| Compound | Space group | Theory | Remark | Volume per atom [Å3/atom] | measured |
|---|---|---|---|---|---|
| monoclinic Ta$_2$Ru$_3$Rh$_3$ | #6 | r²SCAN | - | 14.5 | - |
| rhombohedral LaAgAl$_4$Ge$_2$ | #166 | PET-OMat-S (machine-learned potential) | - | 21.3 | - |
| Au4AgGa | P2/m | GGA-PBEsol | - | 16.7 | - |
| cadmoselite (CdSe) | - | GGA-PBEsol | - | 28.3 | volume 28.05 Å³/atom (diffraction) |
| Ni8N | Fm-3m | MACE-MPA-0 (machine-learned potential) | - | 10.4 | - |
| tetragonal FrRb$_2$TaTe$_4$ | #121 | GGA-PBEsol | - | 43.7 | - |
| Zn6S5Te | C2 | r²SCAN+D3(BJ)-ATM | - | 20.7 | - |
| monoclinic Ga$_2$Si$_2$O$_7$ | #14 | SevenNet-l3i5 (machine-learned potential) | - | 11.4 | - |
| tetragonal LaYAgAl | #99 | r²SCAN+SOC | - | 25.6 | - |
| monoclinic ZnCd$_7$S$_8$ | #8 | Stillinger-Weber (force field) | - | 24.2 | - |
| Pd6AlIn | Fm-3m | HSE | - | 15.3 | - |
| PtCo2Ir2Al5 | Cm | MACE-MPA-0 (machine-learned potential) | doubtful | 13.2 | - |
| Sn2PtS6 | C2/m | r²SCAN+D3(BJ) | - | 21.6 | - |
| orthorhombic K$_4$Au$_4$SeS$_7$ | #44 | GGA-PBEsol | - | 24.6 | - |
| orthorhombic LaY$_3$Si$_4$ | #38 | MACE-MPA-0 (machine-learned potential) | - | 22.8 | - |
| monoclinic Sn$_2$Si$_5$C | #8 | PET-OMAD-S (machine-learned potential) | - | 20.0 | - |
| HfPt2Pb | P4/mmm | DFT-LDA | - | 18.3 | - |
| tetragonal YFeSi | #129 | GGA-PBEsol | - | 17.1 | - |
| rhombohedral ZnTe | #166 | PET-MAD-S 1.6+D3(BJ) (machine-learned potential) | - | 27.4 | ZnTe (F-43m): volume 28.22 Å³/atom (diffraction) |
| Tl3In5Te4 | P3m1 | GGA-PBEsol | - | 31.4 | - |
| orthorhombic TaNiTe$_2$ | #53 | r²SCAN+rVV10 | - | 22.7 | - |
| hexagonal Ag$_3$Sn | #194 | r²SCAN-L | - | 19.3 | Ag3Sn (Pmmn): volume 18.49 Å³/atom (diffraction) |
| Mg2TaN3 | Cmc21 | GGA-PBEsol | - | 13.1 | - |
| tetragonal W$_5$Mo | #123 | r²SCAN+SOC | - | 15.9 | - |